| Crystal | Space group | Case | Functional | Theoretical E_g [eV] | experiment |
|---|---|---|---|---|---|
| Hf₃VN₄ | Pmm2 | - | HSE03+SOC | 0.00 | - |
| Mo₂PtRh | I4/mmm | - | HSE06 | 0.00 | - |
| AgAlS2 | R-3m | +1% biaxial strain in the (0001) plane | TASK | 3.04 | unstrained AgAlS2 (I-42d): band gap = 3.13 eV (single crystal, room-temperature gap) |
| Al₂In₂P₃As | P3m1 | - | HSEsol | 2.07 | - |
| Na₃Sr₃AsSb₂ | P-62m | P = 4.5 GPa | DSH | 1.95 | - |
| Cr2Mn3Al | P4/mmm | +3% biaxial strain in the (001) plane, other dimensions held | revTPSS | 0.00 | - |
| Cu₂Ag₅ | C2/m | fixed Pt₂Ag₅ cell | r2SCAN+rVV10 | 0.00 | - |
| Ti₄NbCo₅ | P4/mmm | P = 4.5 GPa | LDA | 0.00 | - |